Calculations on tetragonal WO$_3$ (P4/nmm, No. 129) (-1.5% isotropic strain within the (100) plane) with DFT (PBEsol) yield a V/N of 13.7 Å³ per atom. Experiment gives unstrained WO3 (P4/nmm) a volume of 13.83 Å³/atom (diffraction). With DFT (PBEsol), we obtain for AgCuAs2S2 (Pmc21, no. 26) (under uniaxial strain of -0.8% in the [100] direction) a V/N of 20.7 Å³ per atom. Calculations on Zr$_2$TiGeO$_8$ (Cm, No. 8) (+2% isotropic strain within the (100) plane) with DFT (r2SCAN) yield a V/N of 13.5 Å³ per atom. Calculations on ordered In$_{0.75}$Ga$_{0.25}$ (Fm$\bar{3}$m, No. 225) with DFT (PBEsol) yield a lattice constant a of 7.256 angstrom, a density ρ of 7.202 g/cm^3 and an average distance from each atom to its closest neighbor of 3.142 angstrom. Calculations on Sn$_2$GeTe$_3$ (P$\bar{3}$m1, No. 164) with DFT (r2SCAN) yield a calculated minimum direct band gap of 0.238 eV. With MACE-MPA-0 (machine-learned potential), we obtain for HfNbN$_2$ (P$\bar{6}$m2, No. 187) (remark: without LO-TO splitting) a highest-frequency Γ mode without LO–TO splitting of 612 1/cm. Calculations on HfTiBN (R3m, No. 160) (+1% isotropic strain within the (0001) plane) with DFT (PBE) yield a DOS within ~0.2 eV of E$_F$ of 0.226 states/eV per atom, a ⟨v$_F$⟩ of 4.170 10⁵ m/s, a strain energy E$_s$ of 3.020 meV atom⁻¹ and a mean in-plane normal stress in the tension-positive convention of 4.138 GPa. With DFT (PBE), we obtain for Hf$_4$MnAs (P4/mcc, No. 124) a V/N of 19.3 Å³ per atom.